Computed values

With WC, we obtain for Zn2CdSe3 (P3m1) (pressure: 1.5 GPa) a volume of 23.6 Å³ per atom.

Calculations on Al3CuIrAg (P2/m) with SevenNet-0 (machine-learned potential) yield a formation energy of -0.33 eV per atom.

Calculations on Ag3Pt (C2/m) with MACE-MPA-0 (machine-learned potential) (remark: without LO-TO splitting) yield a top zone-centre optical mode of 164 cm-1.

With AM05, we obtain for BeSO4 (I-4) (pressure: 4.5 GPa) a volume of 10.7 Å³ per atom. When BeSO4 (I-4) at ambient pressure is measured, the volume is 11.59 Å³/atom (diffraction).

With MS0, we obtain for Mg2SiGeO6 (C2/m) a volume of 8.6 Å³ per atom.

Calculations on wurtzite ZnS (-3% strain applied along the [1-100] axis) with WC yield an E_strain of 5.213 meV atom⁻¹ and a σ (uniaxial, tension positive) of -2.767 GPa.

Calculations on AgBSe2 (Cc) (pressure: 2 GPa) with r2SCAN yield a lowest Γ-point phonon frequency excluding acoustic modes (imaginary reported as negative) of 35.59 cm-1.

With PET-OMat-S (machine-learned potential), we obtain for SnZn2Hf3 (P4/mmm) (remark: without LO-TO splitting) a top zone-centre optical mode of 176 cm-1.

Calculations on PbGe2SSeTe (I4mm) with PBEsol (remark: without LO-TO splitting) yield a top zone-centre optical mode of 222 cm-1.

Calculations on Eu4Sb2O (I4/mmm) with r2SCAN yield a net magnetization of 4.00 μ_B/atom.

Calculations on FeB-type TiSi with r²SCAN-L yield a formation energy of -0.71 eV per atom. When it is measured, the formation enthalpy is -39.2 kcal/mol (298 K).

Calculations on Ga5InCa4Si2 (Imm2) with r²SCAN+D3(BJ)-ATM yield a formation energy of -0.51 eV per atom.